Computed values

Formula & Space group & Case & experiment & Method & Result \\
\hline
β-Ta & P4$_2$/mnm & (1 1 0) surface plane & Ta (bcc, Im-3m): mean surface energy = 2.8 J/m² & DFT (PBEsol) & surface energy 2.80 J m-2 \\
Ta$_2$V$_3$Mn & R-3m & - & - & DFT (r2SCAN) & net magnetization 0.00 μB per atom \\
CaVP$_2$O$_7$ & P-1 & - & - & r2SCAN+U & density 3.43 g/cm³; ΔE vs. competing phases 0 meV/atom \\
Cs$_4$SrH$_6$ & R-3c & - & - & hybrid DFT (HSE06) & calculated minimum direct energy gap 3.98 eV; density 3.28 g/cm³; ΔE vs. competing phases 28 meV/atom \\
BiCoO$_3$ & Pnma & - & - & hybrid DFT (HSE06) & calculated minimum direct energy gap 1.86 eV \\
Ca$_3$GaAs$_3$ & Pnma & (0 0 1) surface plane & - & r2SCAN+rVV10 & surface energy 0.75 J m-2 \\
Co$_5$Al$_3$ & Cmmm & - & - & DFT (PBEsol) & incompressibility 191 GPa \\
SnSb$_2$Te$_4$ & R-3m & - & volume = 31.94 Å³/atom (diffraction) & r2SCAN+rVV10 & V/N 32.7 Å³ per atom \\
ZrPd6Zn & P4/mmm & - & - & DFT (r2SCAN) & net magnetization 0.00 μB per atom \\
TaNb$_2$O$_6$ & P4$_2$/mnm & (1 1 0) surface plane & - & DFT (r2SCAN) & surface energy 1.16 J m-2 \\
Ni$_3$B & Pnma & (1 0 1) surface plane, no spin & - & DFT (r2SCAN) & work function Φ 4.72 eV \\
Ag$_2$AlBSe$_4$ & I-4 & - & - & r2SCAN+rVV10 & V/N 21.5 Å³ per atom \\
beta-Na$_2$U$_2$O$_7$ & - & - & - & DFT (r2SCAN) & net magnetization 0.00 μB per atom \\
MgCdTeSe & R3m & - & - & hybrid DFT (HSE06) & calculated minimum direct energy gap 1.80 eV \\
Na$_2$ThSe$_3$ & C2/m & - & - & hybrid DFT (HSE06) & calculated minimum direct energy gap 3.20 eV; calculated E$_g$^SOC 3.11 eV \\
CaAl4 & I4/mmm & - & - & DFT (r2SCAN) & V/N 20.9 Å³ per atom \\
Mo2O5 & I-4 & - & - & DFT (r2SCAN) & shear modulus 69 GPa; elastic modulus 181 GPa \\
L12 NbZn$_3$ & Pm-3m & (3 1 0) surface plane & - & r2SCAN+rVV10 & work function Φ 4.08 eV \\
rock-salt BaO & - & - & density = 5.992 g/cm³ (rock salt, 298 K, X-ray density), cohesive energy = 983 kJ/mol (298 K, standard enthalpy of atomisation) & r2SCAN+rVV10 & density 6.06 g/cm³; ΔE vs. competing phases -448 meV/atom; cohesive energy 5.37 eV atom⁻¹ \\
CsScS$_2$ & P6$_3$/mmc & - & - & DFT (r2SCAN) & density 3.88 g/cm³; ΔE vs. competing phases -10 meV/atom; cohesive energy 4.61 eV atom⁻¹ \\
Ni$_7$UO$_2$(BO$_4$)$_2$(BO$_3$)$_2$ & Pnnm & - & - & r2SCAN+U & incompressibility 179 GPa \\
Hf$_2$ZrN$_4$ & Cmcm & - & - & G0W0@r2SCAN (with r2SCAN's spin-orbit coupling added) & calculated min. direct gap (G0W0, incl. SOC) 0.94 eV; calculated direct QP gap minus fundamental QP gap (G_0W_0, SOC included) 0.25 eV \\
Ti$_8$CN$_4$ & P-4m2 & - & - & DFT (PBEsol) & calculated band gap 0.00 eV \\
HfZr$_4$TiSi$_4$ & P4/m & (0 0 1) surface plane & - & the study of adsorption in HSE06+D4 (starting from r2SCAN's structures) & OH adsorption energy (HSE06+D4) -2.664 eV \\